Simulation summary

formula & symmetry & experiment & functional & remark & ω_max(Γ) [cm-1] \\
\hline
double perovskite Ba2CaTeO6 & - & highest zone-centre phonon = 748 cm⁻¹ (powder, Raman) & HSE & without LO-TO splitting & 764 \\
GaSiO3 & P-31m, no. 162 & - & r²SCAN & without LO-TO splitting & 828 \\
Ac2O3 & P-3m1, no. 164 & - & r²SCAN & without LO-TO splitting & 420 \\
Rb2Ti4O9 & C2/m, no. 12 & - & r²SCAN & without LO-TO splitting & 914 \\
GeSi3O8 & P3221, no. 154 & - & HSE & without LO-TO splitting & 1188 \\
BaCrO4 & Pnma, no. 62 & - & r²SCAN & without LO-TO splitting & 1005 \\
PbTiO3 & Pbam, no. 55 & PbTiO3 (tetragonal perovskite, P4mm): highest zone-centre phonon = 626.8 cm⁻¹ (ceramic, 300 K, unpolarised Raman) & HSE & without LO-TO splitting & 782 \\
Al2Si2O7 & C2/c, no. 15 & - & r²SCAN & without LO-TO splitting & 1130 \\